{"compound": "Nb2MoN3", "space_group": "P-6m2", "system": "at 4 GPa", "method": "LAK", "calculated band gap [eV]": 0.0}
{"compound": "IrPtO4", "space_group": "#164", "system": "(0001) plane strained biaxially by +1.6%, remaining dimensions unchanged", "method": "PBE+D3(BJ)", "⟨dNN⟩ [Å]": 2.048, "shortest O nearest-neighbour distance [Å]": 2.038, "maximum distance from O to its first-shell neighbors [Å]": 2.057}
{"compound": "Cd2VAsO7", "space_group": "#12", "system": "C2/m-type order, 0% pairs of dissimilar atoms", "method": "DFT (LDA)", "cell volume per atom [A^3/atom]": 13}
{"compound": "MgZr2N3Br", "space_group": "#123", "method": "DFT-r2SCAN", "elastic stiffness coefficient c33 [GPa]": 268.3, "elastic stiffness coefficient c44 [GPa]": 29.79, "Hill-averaged Poisson ratio": 0.294}
{"compound": "MgTiO3", "space_group": "P4mm", "measured": "MgTiO3 (R-3): highest zone-centre phonon 714 cm⁻¹ (powder, 293 K, Raman spectroscopy)", "method": "AM05", "remark": "without LO-TO splitting", "highest Γ-point phonon frequency [cm-1]": 826}
{"compound": "paratellurite (TeO2)", "system": "-3.6% uniaxial deformation along [110], cell otherwise fixed", "method": "PET-OMAD-S (machine-learned potential)", "energy relative to the unstrained structure [meV per atom]": 9.341, "uniaxial stress (tension positive) [GPa]": -6.077}
{"compound": "InGa2Al3P6", "space_group": "#157", "method": "PBE+D3", "E_form [eV atom⁻¹]": -0.5}
{"compound": "La2AuSn3Si3", "space_group": "#38", "system": "under an applied pressure of 1 GPa", "method": "DFT-PBEsol", "lattice parameter a [Å]": 4.323, "unit-cell parameter b [Å]": 4.178, "cell length c [Å]": 23.14, "calculated density [g/cm3]": 7.272, "⟨dNN⟩ [Å]": 2.712, "mean radius of the first coordination shell around the tin site [Å]": 2.899}
{"compound": "Sn2Ge2SeTe3", "space_group": "#8", "system": "under uniaxial strain of -3% in the [001] direction", "method": "TPSS", "remark": "doubtful: the gap is so narrow that the bands may be inverted", "conduction-band effective mass [m0]": 0.15}
{"compound": "Bi3Mn2FeO9", "space_group": "C2/m", "method": "PBE+U", "magnetization M [μ_B/atom]": 0.9}
{"compound": "paraelectric LiNbO3", "system": "+1% (0001) biaxial strain", "measured": "unstrained LiNbO3 (R3c): band gap 4.19 eV (ultraviolet reflectivity)", "method": "HSE06@PBE", "calculated band gap [eV]": 4.4}
{"compound": "TaVN2", "space_group": "#25", "method": "PET-MAD-S 1.6 (machine-learned potential)", "lowest ω_opt(Γ) (< 0 if imaginary) [cm-1]": 236.1}
{"compound": "NaPF4", "space_group": "Cmcm", "system": "on the lattice of NaBF4", "method": "PBE+D3(BJ)", "calculated band gap [eV]": 3.0}
{"compound": "SiSn", "space_group": "F-43m", "method": "MACE-MPA-0 (machine-learned potential)", "G_VRH [GPa]": 26.16, "Young's modulus (Voigt–Reuss–Hill average) [GPa]": 69.75, "elastic stiffness coefficient c11 [GPa]": 96.03, "elastic stiffness coefficient c12 [GPa]": 56.61, "elastic stiffness coefficient c44 [GPa]": 31.61, "Hill-averaged Poisson ratio": 0.333}
{"compound": "HfO2", "space_group": "#12", "system": "+1.6% (100) biaxial strain", "measured": "unstrained HfO2 (phase not stated): band gap 5.8 eV (approximate)", "method": "HSE06@PBE", "calculated band gap [eV]": 6.6}
{"compound": "Mn2SeTe", "space_group": "#187", "system": "(0001) plane strained biaxially by +1.6%, remaining dimensions unchanged", "method": "PET-OMat-S (machine-learned potential)", "energy relative to the unstrained structure [meV per atom]": 2.530, "mean in-plane normal stress in the tension-positive convention [GPa]": 1.095}